Calculated properties

We ran r²SCAN+rVV10 on sodium aluminum fluoride (Na3AlF6) (P21/c) and found that its shear modulus μ is 34 GPa and its elastic modulus (E) is 87 GPa. In experiments on it, the shear modulus is 27 GPa (polycrystal, 99.5% dense, resonance frequency and static compression) and the Young's modulus is 68 GPa (polycrystal, 99.5% dense, resonance frequency and static compression).

We ran r2SCAN meta-GGA on LuSc(BO3)2 (R-3) and found that its shear modulus μ is 77 GPa and its elastic modulus (E) is 201 GPa.

We ran r²SCAN+rVV10 on ScInTe3 (Cmc21) and found that its shear modulus μ is 14 GPa and its elastic modulus (E) is 36 GPa.

We ran r2SCAN meta-GGA on monoclinic zirconium dioxide and found that its shear modulus μ is 92 GPa and its elastic modulus (E) is 237 GPa. In the lab, it shows a shear modulus of 97 GPa (baddeleyite) and a Young's modulus of 240 GPa (monoclinic, ceramic).